Calculated properties

ordered Sn1.5Ge1.5N4 (P-6) by DFT-LDA (remark: doubtful: it includes the strain energy of another functional's geometry) => formation energy from the elements -0.12 eV/atom
LiCuCo2O4 (C2/m) by RPBE (remark: doubtful) => CBM effective mass 0.89 m0
h-BN (P63/mmc), -1% biaxial strain in the (0001) plane by rev-vdW-DF2 => unit cell dimension a 2.485 Å, c lattice constant 6.537 Å, crystallographic density D_x 2.358 g cm⁻³, mean nearest-neighbour distance 1.435 Å, shortest N–neighbor distance in the first coordination shell 1.435 Å, longest N–X distance (X = first-shell neighbor) 1.435 Å [experiment: unstrained BN (P63/mmc): a = 2.504, c = 6.66 Å; unstrained BN (hexagonal (h-BN), P63/mmc): density = 2.18 g/cm³]
B1 SiC by PET-OMat-S (machine-learned potential) => polycrystalline shear modulus in the Voigt-Reuss-Hill approximation 243.7 GPa, Hill Young's modulus E_H 559.5 GPa, ΔE relative to R-3m 454.9 meV atom⁻¹, Poisson's ratio (Voigt–Reuss–Hill average) 0.148, longitudinal wave speed c_L in a polycrystal 12.18 km/s, transverse sound velocity v_t of the polycrystalline aggregate 7.825 km/s [experiment: SiC (6H, P63mc): Young's modulus = 448 GPa; SiC (P63mc): Poisson's ratio = 0.17 (ceramic, X-ray elastic constant from (2.0.15) plane, sintered, textured, X-ray diffraction under bending); SiC (phase not stated): shear modulus = 168 GPa (298 K), longitudinal speed of sound = 12.2 km/s (ceramic, average over several tests, plate impact tests), transverse speed of sound = 7600 m/s (ceramic, 1.8% porosity)]